First-principles data

1. Li2Pd3Au7 (Fmmm): r2SCAN+rVV10 volume 15.9 Å³ per atom
2. Ag$_2$Pd$_5$Sn (I4/mmm, no. 139): r2SCAN volume 16.0 Å³ per atom
3. N$_2$O$_3$Zr$_8$ (R$\bar{3}$m, no. 166): r2SCAN volume 14.8 Å³ per atom
4. Ca4MnO5 (I4/m): r2SCAN+U volume 13.2 Å³ per atom
5. NbSe$_3$ (P2$_1$/m, no. 11): r2SCAN+rVV10 volume 21.8 Å³ per atom [lab value: volume 21.30 Å³/atom (diffraction)]
6. PTeZr$_2$ (R3m, no. 160): r2SCAN volume 21.6 Å³ per atom
7. Ag$_3$Cu$_3$P$_2$S$_8$ (P1, no. 1): r2SCAN+rVV10 volume 18.9 Å³ per atom
8. N$_4$Ta$_2$Y (Pnma, no. 62): r2SCAN volume 11.7 Å³ per atom